Simulation summary

ordered W₀.₂₅Mo₀.₇₅O₃ (space group Pm) by r²SCAN => volumetric mass density 4.99 g/cc, energy relative to the most stable decomposition products 60 meV atom⁻¹, cohesive energy 5.75 eV per atom, N(E_F) 0.06 per eV per atom
PdCu₃Te₂I₃ (space group P3m1) by r²SCAN+rVV10 => computed E_g 0.21 eV
Zn₂NCl (space group R3̄m) by r²SCAN => volume 13.4 Å3/atom
PtK₂I₆ (space group P4/mnc) by r²SCAN => volume 38.9 Å3/atom [experiment: volume = 37.90 Å³/atom (diffraction)]
CdAs2 (space group I4122) by HSE06 => computed lowest direct bandgap 1.50 eV
Ga₃Mn (space group Pm3̄m) by r²SCAN => maximum local magnetic moment 3.87 Bohr magnetons, volume magnetization μ_0M 0.70 T, spin polarization ratio at the Fermi energy (absolute value) 7 %, energy gain of the FM state over the most stable alternative spin configuration 15.3 meV per magnetic atom
Bi₂AgS₃Cl (space group P2₁/m) by GGA-PBE => volumetric mass density 6.46 g/cc, energy relative to the most stable decomposition products 11 meV atom⁻¹, cohesive energy 3.03 eV per atom
CuSrNa₂F₇ (space group Cmmm) by r²SCAN, from the elastic constants => polycrystalline longitudinal sound velocity 5.23 km/s, shear-wave speed in the polycrystal 2.91 km/s, elastic Debye temperature 401 K
TlPd₅Sb (space group P4/mmm) by r²SCAN => bulk elastic modulus 142 GPa
La4N2S3 (space group Pnnm) by HSE06 => computed lowest direct bandgap 2.54 eV, volumetric mass density 5.26 g/cc, energy relative to the most stable decomposition products -53 meV atom⁻¹
HgTe (space group Pnma) by HSE06 => computed lowest direct bandgap 1.67 eV [experiment: HgTe (zincblende, F-43m): band gap = 0.0 eV (298 K, zero-gap, direct)]
AuRbC₂ (space group P4/mmm) by r²SCAN => computed lowest direct bandgap 2.34 eV
KCu₃O₁₀As₂ (space group C2/m) by r²SCAN => maximum local magnetic moment 0.62 Bohr magnetons, volume magnetization μ_0M 0.11 T, energy gain of the FM state over the most stable alternative spin configuration 4 meV per magnetic atom
NiMoAs₂ (space group P2₁/m) by r²SCAN => computed E_g 0.00 eV
Ge₂Si₂BiAs₅ (space group P3̄m1) by r²SCAN+rVV10 => magnetization M 0.00 μB/atom
ReZrGdB₆ (space group Pmma) by r²SCAN => bulk elastic modulus 236 GPa
Co₉H (space group I4/mmm), transition: Curie by PBE linear response, Monte Carlo => Curie temperature from linear response 1379 K
HgB₂O₃F₂ (space group C2) by r²SCAN+rVV10 => volume 10.6 Å3/atom
WO₃ (space group P2₁/c) by GW (G0W0@r²SCAN) => computed E_g 3.29 eV [experiment: WO3 (phase not stated): band gap = 2.8 eV (indirect, approximate)]
LiRuF6 (space group R-3) by r²SCAN+rVV10 => volumetric mass density 3.95 g/cc, energy relative to the most stable decomposition products -102 meV atom⁻¹, cohesive energy 4.06 eV per atom
Zr2CuAl3 (space group P63/mmc) by r²SCAN => volumetric mass density 5.36 g/cc, energy relative to the most stable decomposition products -24 meV atom⁻¹, cohesive energy 4.91 eV per atom, N(E_F) 0.48 per eV per atom
Rb₃As₇ (space group P1̄) by HSE06 => computed lowest direct bandgap 2.08 eV
La₅As₂Te (space group I4/mcm) by GGA-PBE => volume 29.8 Å3/atom
ZrNaSb (space group P4/nmm) by r²SCAN => volume 27.6 Å3/atom
MgB₂F₈ (space group P3̄m1) by r²SCAN+rVV10 => formation energy from the elements -3.32 eV per atom
CuInGaO4 (space group P2/m) by r²SCAN => volume 11.5 Å3/atom
GaTi (space group Cmcm) by GGA-PBEsol => volumetric mass density 6.26 g/cc, N(E_F) 0.74 per eV per atom
HgLuF₃ (space group Pm3̄m) by r²SCAN+rVV10 => formation energy from the elements -3.33 eV per atom
Ta₄LaB₄C (space group Pmmn) by GGA-PBE => volume 13.0 Å3/atom
V₂MnMgO₆ (space group P1) by r²SCAN => volume 10.1 Å3/atom
Si3B7C3P7 (space group R3m) by GGA-PBE => shear elastic modulus 157 GPa, elastic modulus 362 GPa
NaSbSeS (space group Cc) by r²SCAN => volumetric mass density 3.91 g/cc, energy relative to the most stable decomposition products 25 meV atom⁻¹, cohesive energy 3.03 eV per atom